Computed values

| Formula | Symmetry | System | Theory | Remark | Result | expt. |
|---|---|---|---|---|---|---|
| Ba2 H1 N1 | R3̄m, No. 166 | - | PET-OMat-S (machine-learned potential) | - | volume 24.7 Å³ per atom | volume = 23.97 Å³/atom (293 K, diffraction) |
| ordered Ga₀.₅Al₀.₅Sb | R3m, No. 160 | - | GGA-PBEsol | - | elastic Debye temperature 266.9 K | - |
| C1 Nb1 Ta1 | P3m1, No. 156 | - | BLYP+SOC | - | density of states within about 0.2 eV of the Fermi level 0.300 states/eV per atom; mean Fermi velocity 2.983 10⁵ m/s | - |
| InGaN2 | R-3m | -2% biaxial strain in the (0001) plane | PBE+D3 | - | volume 10.8 Å³ per atom | - |
| α-Ti | P63/mmc | - | PET-OMAD-S (machine-learned potential) | - | volume 16.7 Å³ per atom | volume = 17.66 Å³/atom (diffraction) |
| CaAl6 | Pm-3m | - | GGA-PBEsol | without LO-TO splitting | highest zone-center phonon frequency 549 cm⁻¹ | - |
| Ir1 Nb3 | Pm3̄n, No. 223 | - | GGA-PBEsol | - | volume 16.7 Å³ per atom | volume = 16.89 Å³/atom (diffraction) |
| cubic AlSb | - | - | rev-vdW-DF2 | - | calculated band gap 1.22 eV | band gap = 1.6 eV |
| ordered Mg₀.₅Zn₀.₅O | R3̄m, No. 166 | -1.6% axial strain in the [11̄00] direction | GGA-PBEsol | - | calculated smallest direct gap 2.908 eV | Mg0.5Zn0.5O (alloy, P63mc): band gap = 4.5 eV (film) |
| C15 LaRh2 | Fd-3m | on the lattice of LaPt2 | PET-MAD-S 1.6 (machine-learned potential) | - | bulk modulus 102 GPa | - |
| Mo3 Nb1 | P2/m, No. 10 | - | SevenNet-l3i5 (machine-learned potential) | without LO-TO splitting | highest zone-center phonon frequency 231 cm⁻¹ | - |
| LaB6 | Pm-3m | -1.6% biaxial strain in the (001) plane | GGA-PBEsol | - | density 4.952 g/cm³; mean distance to the nearest neighbour 1.824 Å; shortest distance from B to its first shell of neighbours 1.619 Å; longest distance from B to its first shell of neighbours 1.744 Å; strain normal to the (001) plane 0.183 % | unstrained LaB6 (Pm-3m): density = 4.722 g/cm³ (X-ray density) |
| L12 YIn₃ | - | - | r2SCAN meta-GGA | - | volume 24.6 Å³ per atom | volume = 24.33 Å³/atom (diffraction) |
| VZr2CN2 | I4mm | - | GGA-PBEsol | - | volume 11.2 Å³ per atom | - |
| Nb2C | P-3m1 | - | GGA-PBEsol | - | bulk modulus 234 GPa | - |
| Hf4CN3 | Pm-3m | - | GGA-PBE | - | volume 11.9 Å³ per atom | - |
| Nb2 O6 Pb1 | P3̄1m, No. 162 | - | GGA-PBEsol | - | static dielectric constant 43.7 | Nb2 O6 Pb1 (tungsten bronze): static permittivity = 225 (ceramic, 298 K) |
| WNb3 | P4/mmm | - | PW91 | - | volume 17.7 Å³ per atom | - |
| Cl6 Cs2 Pb1 | Fm3̄m, No. 225 | - | GGA-PBEsol | without LO-TO splitting | highest zone-center phonon frequency 263 cm⁻¹ | - |
| zinc-blende GaAs | F4̄3m, No. 216 | +1.5% isotropic strain within the (111) plane | GGA-PBEsol | without LO-TO splitting | highest zone-center phonon frequency 264 cm⁻¹ | unstrained GaAs (F-43m): highest zone-centre phonon = 268.2 cm⁻¹ (far-infrared ellipsometry) |
| cubic CdS | F4̄3m, No. 216 | under an applied pressure of 2 GPa | DFT-LDA | - | calculated smallest direct gap 0.909 eV | CdS (sphalerite, F-43m) at ambient pressure: band gap = 2.42 eV (298 K) |
| LuNi2Ga2 | I4/mmm | - | PET-OMat-S (machine-learned potential) | - | lowest optical phonon at the zone centre (negative if imaginary) 87.43 cm⁻¹ | - |
| antifluorite Na2Se | Fm-3m | +1% biaxial strain in the (110) plane | HSE06@PBE | - | calculated smallest direct gap 2.860 eV | - |
| KLiTe | P4/nmm | - | mBJ+SOC | - | mean electron effective mass 0.32 electron masses | - |
| W | Im-3m | - | GGA-PBEsol | - | resistivity at 300 K 5.2 μΩ cm | resistivity = 5.5 μΩ cm (bulk value) |
| ordered NaI₀.₅Br₀.₅ | P4/mmm, No. 123 | - | HSE06@PBE | - | calculated band gap 4.84 eV | - |
| Cu1 Ru1 Ti2 | P4/mmm, No. 123 | - | MACE-MPA-0 (machine-learned potential) | - | elastic constant C44 63.85 GPa; Poisson's ratio (Hill average) 0.329; longitudinal speed of sound in a polycrystal 5.391 km/s; transverse speed of sound in a polycrystal 2.721 km/s; elastic Debye temperature 373.0 K | - |
| rock-salt SrS | Fm-3m | - | PBE+D3(BJ) | - | mean electron effective mass 0.42 electron masses | - |
| In2 O7 Si2 | C2/m, No. 12 | - | GGA-PBEsol | - | elastic Debye temperature 518.7 K | - |
| antifluorite Mg₂Sn | - | under an applied pressure of 1 GPa | r2SCAN meta-GGA | - | volume 25.2 Å³ per atom | Mg2Sn (Fm-3m) at ambient pressure: volume = 25.80 Å³/atom (diffraction) |
| 2H-SnS₂ | P3̄m1, No. 164 | biaxially strained by +2% in the (0001) plane, cell otherwise fixed | PBE+D3 | doubtful | mean electron effective mass 0.41 electron masses | - |
| Ag1 Al6 | R3̄, No. 148 | - | r2SCAN meta-GGA | without LO-TO splitting | highest zone-center phonon frequency 304 cm⁻¹ | - |